When AgCNS (space group Pnnm) (+1.5% biaxial strain in the (001) plane) is calculated with MACE-MPA-0 (machine-learned potential), the strain energy E<sub>s</sub> is 0.881 meV atom⁻¹ and the average in-plane stress (tensile positive) is 0.413 GPa.

We ran DD-r²SCANH on orthorhombic GaAl<sub>2</sub>N<sub>3</sub> (space group Imm2) and found that its calculated bandgap is 5.28 eV. Experimentally, GaAl2N3 (alloy, P63mc) has a band gap of 4.87 eV (film, optical transmittance and reflectance).

We ran PBEsol on tetragonal CsKS (space group P4<sub>2</sub>/mmc) and found that its elastic constant C<sub>13</sub> is 10.64 GPa, its elastic constant C<sub>33</sub> is 31.25 GPa, its elastic constant C<sub>44</sub> is 3.09 GPa, its Voigt-Reuss-Hill Poisson ratio ν<sub>VRH</sub> is 0.355, its polycrystalline longitudinal elastic wave velocity v<sub>l</sub> is 2.911 km/s and its transverse wave speed c<sub>T</sub> in a polycrystalline solid is 1.380 km/s.

We ran vdW-DF3-opt1 on L12 TaAl<sub>3</sub> and found that its volume is 15.9 Å^3/atom. Experiment gives TaAl3 (I4/mmm) a volume of 15.75 Å³/atom (293 K, diffraction).

We ran HSE06 on tetragonal WIr<sub>2</sub>Cu (space group I4/mmm) (remark: doubtful: it includes the strain energy of another functional's geometry) and found that its ΔH<sub>f</sub> is -0.21 eV atom⁻¹.

When tetragonal Au<sub>2</sub>AgIn<sub>2</sub>Sn (space group P-4m2) (-1.5% biaxial strain in the (001) plane) is calculated with HSE06, the volume is 23.2 Å^3/atom.

We ran PET-OMat-S (machine-learned potential) on tetragonal ordered Cd<sub>0.2</sub>Zn<sub>0.8</sub>S<sub>0.2</sub>Se<sub>0.8</sub> (space group I-4m2) and found that its lowest q = 0 optical phonon frequency ν<sub>opt</sub> (minus sign if imaginary) is 42.00 cm⁻¹.

When monoclinic Ta<sub>2</sub>WN<sub>3</sub> (space group Cm) is calculated with PBEsol, the ΔH<sub>f</sub> is -0.99 eV atom⁻¹.

We ran r2SCAN on monoclinic Ti<sub>2</sub>Pd<sub>3</sub> (space group C2/m) and found that its D(E) averaged from about 0.4 eV below to about 0.4 eV above E<sub>F</sub> is 0.891 states/eV per atom and its frequency of the highest optical mode at Γ in the computed cell is 263.9 cm⁻¹.

When trigonal Ta<sub>2</sub>TiCo<sub>9</sub> (space group P-3m1) is calculated with r2SCAN, the volume is 11.5 Å^3/atom.

We ran r2SCAN on monoclinic Ag<sub>2</sub>SiS<sub>3</sub> (space group C2/c) (remark: doubtful) and found that its hole effective mass m<sub>h</sub>* harmonically averaged over directions is 1.613 m0.

We ran optB86b-vdW on tetragonal Li<sub>2</sub>GaBTe<sub>4</sub> (space group I-4) and found that its calculated E<sub>g</sub>^dir is 1.887 eV.